Simulation summary

According to DFT (r2SCAN), YPd4Cu2Si (space group R-3m, No. 166) (-1.5% biaxial strain in the (0001) plane) (remark: doubtful) has an E(ε) − E(0) of 4.574 meV atom⁻¹.

According to AM05, MnFe2Pt2Ni5 (space group P4mm) has a theoretical band gap of 0.00 eV.

At the SevenNet-l3i5 (machine-learned potential) level, AlIn2N2P (space group Imm2, No. 44) shows a cell volume per atom of 17.0 Å^3/atom.

At the DFT (r2SCAN) level, Mn2V3AlS8 (space group R-3m, No. 166) shows a density of 3.472 g/cm3, a mean distance to the closest neighbouring atom of 2.391 Å, a lattice parameter a of 7.121 Å, a unit-cell parameter c of 17.84 Å and an average distance from the V site to its 6 nearest neighbors of 2.447 Å.

According to DFT-LDA, D023 Pd3In (+1% biaxial strain in the (001) plane, other dimensions held) (remark: doubtful: the average over energy may be far from the value at the Fermi level itself, and can even change the other way) has a DOS within ~0.2 eV of EF of 0.434 states/eV per atom.

According to EAM (force field), Ta2Co (space group I4/mcm, No. 140) (+2% biaxial strain in the (110) plane) has an E(ε) − E(0) of 9.484 meV atom⁻¹ and an avg. in-plane stress (+ = tension) of 4.733 GPa.

According to DFT (r2SCAN), Ni2Pd2Sn3 (space group Amm2, No. 38) has a cell volume per atom of 17.8 Å^3/atom.

According to rVV10, perfluoromethane phase II (at 2 GPa) has a conduction-band effective mass of 0.65 m_0.

According to PET-OMat-S (machine-learned potential), hexagonal La2O3 (space group P-3m1) (-1% uniaxial strain along [11-20]) has an E(ε) − E(0) of 0.372 meV atom⁻¹ and a σ (uniaxial, tension positive) of -0.728 GPa.

At the DFT (r2SCAN) level, ScCoC (space group P42/mmc) (no spin) shows a DOS within ~0.4 eV of EF of 0.601 states/eV per atom.

According to hybrid DFT (HSE06), Mg3Ga2P4 (space group C2/c, No. 15) (at 6 GPa) has a lattice parameter a of 11.83 Å, a b-axis lattice constant of 8.435 Å, a unit-cell parameter c of 6.611 Å, a density of 3.385 g/cm3, a mean distance to the closest neighbouring atom of 2.395 Å and an average distance from the Ga site to its 4 nearest neighbors of 2.340 Å.

According to DFT (PBEsol), Sr12Si3GeO4 (space group Pm) (+1.5% uniaxial strain along [001]) has a theoretical minimum direct energy gap of 0.319 eV.

At the PET-OMAD-S+D3(BJ) (machine-learned potential) level, cadmium(II) telluride (space group R-3m, No. 166) shows a polycrystalline shear modulus in the Voigt-Reuss-Hill approximation of 19.97 GPa, an E_Hill of 51.58 GPa, a second-order elastic constant C11 of 82.05 GPa, a second-order elastic constant C12 of 44.30 GPa, a second-order elastic constant C13 of 21.54 GPa and a second-order elastic constant C33 of 51.93 GPa. Measurements on CdTe (F-43m) find a shear modulus of 13.9 GPa (polycrystal). Measurements on CdTe (zincblende, F-43m) find a Young's modulus of 37 GPa.

At the PBEsol+DMFT level, Fe14CoCd (space group Cmmm, No. 65) (-1.2% biaxial strain in the (001) plane) shows a largest long-lived d-shell local moment in the paramagnetic state of 2.062 μB and a largest instantaneous d-shell moment m_inst of 2.471 μB.

At the DFT (PBEsol) level, Hf3RhNi2Al3 (space group P-62m, No. 189) shows a second-order elastic constant C33 of 182.8 GPa, a second-order elastic constant C44 of 101.4 GPa, a Poisson's ratio (Voigt–Reuss–Hill average) of 0.325, a longitudinal sound velocity vl (polycrystalline) of 4.993 km s⁻¹, a transverse sound velocity vt of the polycrystalline aggregate of 2.542 km s⁻¹ and a θD from the mean sound velocity of 338.1 K.

According to EAM (force field), NiPtPd4Au2 (space group I4/mmm, No. 139) has a cell volume per atom of 14.9 Å^3/atom.

According to r2SCAN+D3(BJ), C22H24S4 (space group P-1, No. 2) has a cell volume per atom of 9.8 Å^3/atom. As measured, it has a volume of 10.50 Å³/atom (293 K, diffraction).

At the DFT (r2SCAN) level, CoCu3Sn4 (space group P4/mmm, No. 123) shows a cell volume per atom of 17.5 Å^3/atom.

At the r2SCAN+D3(BJ) level, C10H6Te2 (space group P-1, No. 2) (-3.6% biaxial strain in the (001) plane) shows a cell volume per atom of 11.8 Å^3/atom. Measurements on unstrained C10H6Te2 (P-1) find a volume of 13.11 Å³/atom (298 K, diffraction).

According to EAM (force field), Ti2PdNi3Al2 (space group P3m1) (+2% uniaxial strain along [1-100]) has an E(ε) − E(0) of 0.450 meV atom⁻¹ and a σ (uniaxial, tension positive) of 0.319 GPa.

According to hybrid DFT (HSE06), TlInCdGeS4 (space group I222, No. 23) has a theoretical minimum direct energy gap of 1.083 eV.

At the DFT (PBEsol) level, Ti2Cr2C3 (space group R3m, No. 160) shows a lattice parameter a of 2.973 Å, a unit-cell parameter c of 27.33 Å, a density of 5.615 g/cm3 and a mean distance to the closest neighbouring atom of 2.004 Å.

At the HSEsol level, BiVCl6 (space group R-3) (-2% uniaxial strain along [0001]) shows a theoretical band gap of 2.43 eV.

At the DFT (r2SCAN) level, NiVO4 (space group C2/m, No. 12) (+3% uniaxial strain along [010], other dimensions held) shows a total magnetic moment per atom of 0.17 μ_B/atom.